According to r2SCAN, a neutral Si-site vacancy (next to 1 Ge, 1 Si and 2 Sn) in Sn2Ge11Si3 (Pm, monoclinic) (32-atom host supercell) has an average outward displacement of the defect's nearest neighbors of -0.289 Å and a maximum host-atom displacement Δr_max of 0.455 Å.
At the SevenNet-0 (machine-learned potential) level, Cu2STe (I-42d, tetragonal) (remark: doubtful: it relaxed to a cell whose proportions differ from the given one's by over 8%) shows a ΔHf of -0.12 eV atom⁻¹.
According to r2SCAN, CsKNa2Se2 (P21/m, monoclinic) has a harmonic average of the effective mass of holes over crystal directions of 1.278 m₀.
At the r2SCAN level, Ta2NbHfO8 (Pmmm, orthorhombic) shows a calculated density of 8.780 g/cc, an average nearest-neighbor distance of 2.032 Å, a lattice parameter along the a axis of 3.020 Å, a cell parameter along the b axis of 6.874 Å, a c of 6.936 Å and a Nb–neighbour distance averaged over the 6 closest atoms of 2.084 Å.
At the PET-OMat-S (machine-learned potential) level, a Mg-on-Zn substitution in Ca3Zn2As4 (C2/m, monoclinic) (1-in-8 replacement) shows an energy of substitution of -0.44 eV.
According to PET-MAD-S 1.6 (machine-learned potential), neutral interstitial Ca in CaIn2SnO6 (R3, rhombohedral) (30-atom host supercell, chemical potentials taken from the elemental phases) has a defect formation energy of 0.59 eV.
At the r2SCAN level, Ni substituting for Sn in RhSn2 (I4/mcm) (1 in 16) shows a lattice parameter along the a axis of 6.438 Å, a c of 5.651 Å, an avg. dopant–NN distance (15 neighbors) of 3.306 Å and a volume change per atom of -0.935 %.
According to rMS-RPBEl, the (110) surface of Sc5Se4S (I4/m) (12.0 Å film) (remark: doubtful: it includes the strain energy of another functional's geometry) has an E_surf of 0.53 J/m².
According to HSE06, NbTa7Mo (Imm2, orthorhombic) has a ΔHf of -0.06 eV atom⁻¹.
At the MACE-MPA-0+D3(BJ) (machine-learned potential) level, Mo3S2Se4 (Cm) shows a volume per atom of 19.1 Å³ per atom.
According to PET-MAD-S 1.6 (machine-learned potential), a Mg-on-Ag substitution in CaAu10Ag2 (P-1, triclinic) (1-in-4 replacement) has an energy of substitution of -1.35 eV.
According to r2SCAN, a Cd-on-Hg substitution (site 1 of 2) in BeHg6Te7 (R3, rhombohedral) (1-in-12 replacement) has an energy of substitution of -0.73 eV.
At the r2SCAN level, Be2Cu4SiGeSe8 (Imm2) shows a calculated band gap of 0.00 eV.
At the r2SCAN level, a Cu-on-Cd substitution (site 2 of 3) in MgCd7O8 (P3m1, trigonal) (1-in-21 replacement) (remark: doubtful: the moment doesn't fit the electron count, so bands are partly filled on this k-mesh) shows a calculated width of the largest electronic gap close to EF of 0.310 eV and a calculated HOMO-LUMO gap of 0.000 eV.
According to PBE0, a neutral H-site vacancy in LiH3N3C3O3Cl (R3m, rhombohedral) (28-atom host supercell) (remark: doubtful) has a calculated width of the largest electronic gap close to EF of 3.336 eV.
According to r2SCAN, a S-on-Se substitution (next to 5 Ag and 1 Te) in Ag4TeSe5 (I4/m, tetragonal) (1-in-15 replacement) has a lattice parameter along the a axis of 8.844 Å, a c of 5.559 Å, an avg. dopant–NN distance (6 neighbors) of 2.751 Å and a volume change per atom of -0.500 %.
At the rev-vdW-DF2 level, Sc4ZnPt7 (C2, monoclinic) (far configuration) (remark: doubtful: it includes the strain energy of another functional's geometry) shows a defect pairing energy (negative when pairing is favourable) of 0.217 eV.
According to r²SCAN+rVV10, a HCdOF(010) slab (Pmn21, orthorhombic) (11.0-Å-thick slab) has a valence band maximum below the vacuum level of 7.19 eV.
According to HSE06, neutral interstitial As in Hg2AsCl2 (C2/m, monoclinic) (40-atom host supercell, chemical potentials taken from the elemental phases) (remark: doubtful: it includes the strain energy of another functional's geometry) has a defect formation energy of 2.17 eV.
At the r2SCAN level, a C14 TiZn2(10-10) slab (13.0-Å-thick slab) shows a DOS within ~0.2 eV of EF of 0.450 states/eV per atom, a spin polarisation near the Fermi level of 14.35 % and a maximum atom-resolved spin moment of 1.210 μB.
At the LDA level, Sc3ZrO (Cm, monoclinic) shows a DOS within ~0.4 eV of EF of 1.115 states/eV per atom.
According to rVV10, neutral antisite Se on the Nb sublattice in NbNi2Te2Se (P-1, triclinic) (36-atom host supercell) has a DOS within ~0.4 eV of EF of 0.687 states/eV per atom.
At the PET-OMat-S (machine-learned potential) level, Pr2Pt2In (P4/mbm, tetragonal) shows a wavenumber of the lowest-lying optical phonon at the Brillouin zone centre (negative if imaginary) of 40.01 1/cm.
According to LDA, an α-Sr2CrO4(001) slab (12.6-Å-thick slab) has a net magnetic moment μ of 0.26 μB per atom.
At the MS0 level, a film, in (100) orientation, of Sc3SiN (slab thickness of about 9 Å, indexed in the ordered cell, Sc atoms nearest the surface replaced with Ga) shows a DOS within ~0.2 eV of EF of 0.504 states/eV per atom.
According to HSE06, MnZn2WO6 (R3) (remark: not the ground state) has a calculated width of the largest electronic gap close to EF of 2.966 eV, a calculated HOMO-LUMO gap of 2.966 eV and a maximum atom-resolved spin moment of 4.366 μB.
At the PET-OMAD-S (machine-learned potential) level, a Pb-on-In substitution (site 3 of 6) in In6AsSb5 (P1, triclinic) (1-in-18 replacement) shows an energy of substitution of 0.66 eV.
At the r2SCAN level, an YRh2Sn(100) slab (I4/mmm, tetragonal) (11.1-Å-thick slab) shows a DOS within ~0.2 eV of EF of 0.383 states/eV per atom.
At the HSE06 level, NaSr4B3N6 (Im-3m, cubic) shows a volume per atom of 15.3 Å³ per atom. In the lab, it shows a volume of 15.48 Å³/atom (diffraction).
According to SOGGA, ScCr2Ga4 (I4/mmm) has a DOS within ~0.2 eV of EF of 0.613 states/eV per atom, a spin polarisation near the Fermi level of 1.04 % and a maximum atom-resolved spin moment of 0.296 μB.
At the r2SCAN level, a LaNi2BiSb(100) slab (P4/nmm, tetragonal) (4.5-Å-thick slab) shows an average nearest-neighbor distance of 2.584 Å, a slab thickness between the outermost nuclei of 3.099 Å and a minimum distance between any two atoms of 2.510 Å.
At the BEEF-vdW level, Au4In3Sb3 (P3m1) shows a DOS within ~0.2 eV of EF of 0.393 states/eV per atom.